Calculated properties

Calculations on CsSnS₃ (P1̄, No. 2) with PBEsol yield a lattice constant a of 6.745 Å, a lattice constant b of 7.441 Å, a lattice constant c of 7.632 Å, a density of 3.705 g/cm³, a mean distance to the nearest neighbour of 2.569 Å and a mean distance from S to its nearest neighbour of 2.316 Å. Experiment gives it a density of 3.78 g/cm³ (triclinic, single crystal, X-ray density). Calculations on HfSSe (P3m1) (-1.6% biaxial strain in the (0001) plane) with r2SCAN+D3(BJ) yield a lattice constant a of 3.631 Å, a lattice constant c of 18.25 Å, a density of 6.919 g/cm³, a mean distance to the nearest neighbour of 2.584 Å, a shortest distance from Se to its first shell of neighbours of 2.641 Å and a longest distance from Se to its first shell of neighbours of 2.654 Å. Calculations on orthorhombic NiGe (Pnma) with r²SCAN yield a lattice constant a of 5.283 Å, a lattice constant b of 3.465 Å, a lattice constant c of 5.810 Å, a density of 8.201 g/cm³, a mean distance to the nearest neighbour of 2.324 Å and a shortest distance from Ni to its first shell of neighbours of 2.324 Å. When NiGe (Pnma) is measured, a = 5.4, b = 3.45, c = 5.85 Å (powder, X-ray diffraction, on the paper's own axes). With r²SCAN, we obtain for Sr₃Fe₂O₅ (Immm, No. 71) (pressure: 6 GPa) a lattice constant a of 3.448 Å, a lattice constant b of 3.872 Å, a lattice constant c of 20.34 Å, a density of 5.560 g/cm³, a mean distance to the nearest neighbour of 2.113 Å and a shortest distance from Fe to its first shell of neighbours of 1.936 Å. As measured, Sr3Fe2O5 (Immm) has a = 3.517, b = 3.954, c = 20.917 Å (synchrotron powder X-ray diffraction, on the paper's own axes). With r²SCAN, we obtain for SrZnAsF (P4/nmm, No. 129) a lattice constant a of 4.099 Å, a lattice constant c of 9.118 Å, a density of 5.352 g/cm³ and a mean distance to the nearest neighbour of 2.520 Å. Calculations on Hf₃PtS₃Se₅ (P3m1, No. 156) ((0001)-plane biaxial strain: +1%) with r2SCAN+rVV10 yield a lattice constant a of 3.724 Å, a lattice constant c of 23.47 Å, a density of 7.197 g/cm³, a mean distance to the nearest neighbour of 2.577 Å, a shortest distance from Se to its first shell of neighbours of 2.501 Å and a longest distance from Se to its first shell of neighbours of 2.678 Å. Calculations on antiperovskite Ca₃SnO (Pm3̄m, No. 221) (-3% uniaxial deformation along [111]) with r²SCAN yield a lattice constant a of 4.785 Å, a density of 3.866 g/cm³, a mean distance to the nearest neighbour of 2.583 Å, a shortest distance from Sn to its first shell of neighbours of 3.344 Å, a longest distance from Sn to its first shell of neighbours of 3.423 Å and a mean transverse strain of 0.479 %. Experiment gives unstrained Ca3SnO (Pm-3m) a = 4.834 Å (diffraction). Calculations on WTe2 (R3m) with r2SCAN+rVV10 yield a lattice constant a of 3.549 Å, a lattice constant c of 21.50 Å, a density of 9.329 g/cm³, a mean distance to the nearest neighbour of 2.726 Å, a shortest distance from W to its first shell of neighbours of 2.726 Å and a longest distance from W to its first shell of neighbours of 2.727 Å. Measurements on WTe2 (Pmn21) find a density of 9.43 g/cm³. With HSE06, we obtain for Al4SbAs3 (P21) a lattice constant a of 7.100 Å, a lattice constant b of 7.099 Å, a lattice constant c of 7.100 Å, a density of 4.217 g/cm³, a mean distance to the nearest neighbour of 2.460 Å and a β of the conventional cell of 90.13 °. With HSE06, we obtain for KRbIn₂As₂O (Cm, No. 8) a lattice constant a of 12.99 Å, a lattice constant b of 4.276 Å, a lattice constant c of 8.001 Å, a density of 4.531 g/cm³, a mean distance to the nearest neighbour of 2.525 Å and a β of the conventional cell of 121.0 °. Calculations on MoRu (P6̄m2, No. 187) with r²SCAN yield a lattice constant a of 2.752 Å, a lattice constant c of 4.428 Å, a density of 11.26 g/cm³ and a mean distance to the nearest neighbour of 2.725 Å. With r²SCAN, we obtain for TiTa₂Mo₃ (P4/mmm, No. 123) a lattice constant a of 3.201 Å, a lattice constant c of 9.576 Å, a density of 11.81 g/cm³ and a mean distance to the nearest neighbour of 2.766 Å. Calculations on BaSrIrNiO₆ (F4̄3m, No. 216) with PBEsol yield a lattice constant a of 7.881 Å, a density of 7.759 g/cm³ and a mean distance to the nearest neighbour of 2.114 Å. With r²SCAN, we obtain for Ga₃PAs₂ (I4̄m2, No. 119) ((001)-plane biaxial strain: +2.4%) a lattice constant a of 4.052 Å, a lattice constant c of 16.41 Å, a density of 4.807 g/cm³, a mean distance to the nearest neighbour of 2.436 Å, a shortest distance from Ga to its first shell of neighbours of 2.409 Å and a longest distance from Ga to its first shell of neighbours of 2.463 Å. With r²SCAN, we obtain for MgZn₂SeTe₂ (Imm2, No. 44) a lattice constant a of 4.302 Å, a lattice constant b of 12.83 Å, a lattice constant c of 6.088 Å, a density of 4.837 g/cm³, a mean distance to the nearest neighbour of 2.547 Å and a mean distance from Mg to its 4 nearest neighbours of 2.691 Å. With PBEsol, we obtain for cubic perovskite CsYbCl3 (Pm-3m) (remark: doubtful) a lattice constant a of 5.292 Å and a mean distance to the nearest neighbour of 2.865 Å. In experiments on it, a = 5.437 Å. Calculations on C54-titanium disilicide ((010)-plane biaxial strain: +1%) with r²SCAN yield a lattice constant a of 4.829 Å, a lattice constant b of 8.222 Å, a lattice constant c of 8.603 Å, a density of 4.046 g/cm³, a mean distance to the nearest neighbour of 2.551 Å and a shortest distance from Ti to its first shell of neighbours of 2.569 Å. In the lab, TiSi2 (Fddd) shows a = 4.8, b = 8.268, c = 8.552 Å (diffraction, on the paper's own axes). In the lab, unstrained TiSi2 (C54, Fddd) shows a density of 4.04 g/cm³. Calculations on RuPdGaAl (F4̄3m, No. 216) with r²SCAN yield a lattice constant a of 6.027 Å, a density of 9.229 g/cm³ and a mean distance to the nearest neighbour of 2.610 Å. With r2SCAN+D3(BJ), we obtain for ZrMoS₄ (Cm, No. 8) a lattice constant a of 12.20 Å, a lattice constant b of 3.337 Å, a lattice constant c of 5.908 Å, a density of 4.424 g/cm³, a mean distance to the nearest neighbour of 2.447 Å and a β of the conventional cell of 100.1 °. With PBEsol, we obtain for ScAlN₂ (P4̄m2, No. 115) (pressure: 4.5 GPa) a lattice constant a of 3.226 Å, a lattice constant c of 4.613 Å, a density of 3.458 g/cm³, a mean distance to the nearest neighbour of 1.950 Å, a shortest distance from Al to its first shell of neighbours of 1.915 Å and a longest distance from Al to its first shell of neighbours of 1.915 Å. Calculations on rhombohedral dibismuth tritelluride (R3̄m, No. 166) with r2SCAN+D3(BJ) yield a lattice constant a of 4.393 Å, a lattice constant c of 31.37 Å, a density of 7.607 g/cm³, a mean distance to the nearest neighbour of 3.098 Å, a shortest distance from Te to its first shell of neighbours of 3.059 Å and a longest distance from Te to its first shell of neighbours of 3.255 Å. Experimentally, Bi2Te3 (R-3m) has a = 4.38, c = 30.57 Å and a density of 7.73 g/cm³ (tetradymite). Calculations on InGa₄AlN₆ (P3m1, No. 156) with r²SCAN yield a lattice constant a of 3.223 Å, a lattice constant c of 15.84 Å, a density of 5.883 g/cm³ and a mean distance to the nearest neighbour of 1.944 Å. With r²SCAN, we obtain for Mg₂Hg₃STe₄ (R3m, No. 160) a lattice constant a of 4.540 Å, a lattice constant c of 55.20 Å, a density of 6.031 g/cm³ and a mean distance to the nearest neighbour of 2.735 Å. With r²SCAN, we obtain for KAgF₆ (R3̄m, No. 166) (pressure: 4.5 GPa) a lattice constant a of 7.261 Å, a lattice constant c of 6.864 Å, a density of 4.148 g/cm³, a mean distance to the nearest neighbour of 1.983 Å, a shortest distance from Ag to its first shell of neighbours of 1.882 Å and a longest distance from Ag to its first shell of neighbours of 1.882 Å.